Computed values

[PET-OMat-S (machine-learned potential)] TiCo3 (P63/mmc, No. 194): V/N = 11.5 Å³ per atom; vs measured: TiCo3 (Pm-3m): volume 11.38 Å³/atom (diffraction)
[HSE06] Li5CuO4 (C2/m, No. 12): V/N = 9.3 Å³ per atom
[PET-OMAD-S (machine-learned potential)] HfRuPdGa (I-4m2, No. 119): V/N = 15.3 Å³ per atom
[PET-MAD-S 1.6 (machine-learned potential)] CdZn3S2Te2 (P3m1, No. 156): V/N = 25.4 Å³ per atom
[PBEsol] RhCo2Ni (P4mm): V/N = 11.3 Å³ per atom
[HSE06] ilmenite CdSnO3 (R-3, No. 148): V/N = 13.1 Å³ per atom
[r2SCAN] ordered Sn0.5Si0.5O2 (Pmmm, No. 47): V/N = 10.1 Å³ per atom
[PET-OMAD-S (machine-learned potential)] Mg4Hf4Cu3AgIn4 (P-43m, No. 215): V/N = 18.7 Å³ per atom
[r2SCAN] Cu2HgSiSeTe3 (Cm, No. 8): V/N = 26.6 Å³ per atom
[r2SCAN] SrAu2SnSeS3 (P1, No. 1): V/N = 26.8 Å³ per atom
[HSE06] In3Se (R-3m): V/N = 27.0 Å³ per atom
[PET-OMat-S (machine-learned potential)] Ba2HfS2Se2 (I4/mmm): V/N = 29.3 Å³ per atom
[r2SCAN] BaRuCoO5 (C2/c, No. 15) (remark: doubtful): V/N = 13.6 Å³ per atom
[r2SCAN+D3(BJ)] AlB3N3P (Imm2, No. 44): V/N = 14.8 Å³ per atom
[LDA] Sn2HgBi2 (P-1): V/N = 27.6 Å³ per atom
[PBEsol] Zr2Ag2InSn3 (Fmmm): V/N = 20.6 Å³ per atom
[PBEsol] Ni4Au2CuAgPb8 (C2/m, No. 12): V/N = 20.8 Å³ per atom
[MEAM (force field)] Fe3Ni (R-3m): V/N = 11.6 Å³ per atom
[r2SCAN] HfZr2Au (P4/mmm, No. 123): V/N = 21.2 Å³ per atom
[HSE06] ordered AlP0.5As0.5 (Pca21, No. 29): V/N = 19.9 Å³ per atom
[LDA] Sc2InGa4AlAs8 (Pm, No. 6): V/N = 24.2 Å³ per atom
[r2SCAN] Pd3CuO (Pm-3m, No. 221): V/N = 14.0 Å³ per atom
[PET-OMAD-S (machine-learned potential)] Au2Sb (P63/mmc, No. 194): V/N = 21.2 Å³ per atom
[MACE-MPA-0+D3(BJ) (machine-learned potential)] SbSeO (C2, No. 5) (remark: doubtful: it relaxed to a cell whose proportions differ from the given one's by over 8%): V/N = 20.2 Å³ per atom
[SOGGA] ZrTiC (C2/m, No. 12): V/N = 14.7 Å³ per atom
[PBEsol] TaPt2Pd (Pmmn, No. 59): V/N = 15.2 Å³ per atom
[r2SCAN] La2PdNi3As4 (P-4m2): V/N = 17.7 Å³ per atom
[PBEsol] Zr4PtIn3 (P4/mmm): V/N = 20.4 Å³ per atom
[PBEsol] TaV5Si2 (P-4m2): V/N = 13.2 Å³ per atom
[SevenNet-l3i5 (machine-learned potential)] CsKAg2F6 (I422) (remark: doubtful): V/N = 17.6 Å³ per atom
[r2SCAN] Mn2Pt2Ni7 (C2/m, No. 12): V/N = 12.1 Å³ per atom
[PBEsol] FrTlCl3 (Fm-3m, No. 225): V/N = 33.9 Å³ per atom